[r²SCAN, Reuss's bound at 300 K] Ge3N4 (P31c): Reuss bulk modulus at 300 K by r2SCAN = 182.5 GPa [experiment: bulk modulus = 178 GPa (α)]
[r²SCAN, Reuss's bound at 300 K] ScAl(BO3)2 (R-3): Reuss bulk modulus at 300 K by r2SCAN = 186.4 GPa
[r²SCAN, Reuss's bound at 300 K] Hf3ZrO8 (I-42m): Reuss bulk modulus at 300 K by r2SCAN = 176.7 GPa
[r²SCAN, Reuss's bound at 300 K] α-LaC2: Reuss bulk modulus at 300 K by r2SCAN = 88.6 GPa [experiment: bulk modulus = 76.3 GPa (tetragonal CaC2-type, 300 K, synchrotron powder XRD in diamond anvil cell)]
[r²SCAN, Reuss's bound at 300 K] MgPt3O6 (Cmmm): Reuss bulk modulus at 300 K by r2SCAN = 203.7 GPa
[r²SCAN, Reuss's bound at 300 K] Y5Ru2O12 (C2/m, monoclinic): Reuss bulk modulus at 300 K by r2SCAN = 161.2 GPa
[r²SCAN, Reuss's bound at 300 K] D019 WIr3: Reuss bulk modulus at 300 K by r2SCAN = 370.5 GPa
[r²SCAN, Reuss's bound at 300 K] Cu3Zn (Pm-3m, cubic): Reuss bulk modulus at 300 K by r2SCAN = 138.3 GPa
[r²SCAN+rVV10, Reuss's bound at 300 K] KC4 (Immm, orthorhombic): Reuss bulk modulus at 300 K by r2SCAN = 16.1 GPa
[r²SCAN, Reuss's bound at 300 K] ZnO (P42/mnm): Reuss bulk modulus at 300 K by r2SCAN = 130.4 GPa [experiment: ZnO (wurtzite, P63mc): bulk modulus = 139.4 GPa]
[r²SCAN, Reuss's bound at 300 K] LiTb4Ga6Al6 (Im-3m): Reuss bulk modulus at 300 K by r2SCAN = 69.1 GPa
[r²SCAN, Reuss's bound at 300 K] L10 NiCu: Reuss bulk modulus at 300 K by r2SCAN = 179.0 GPa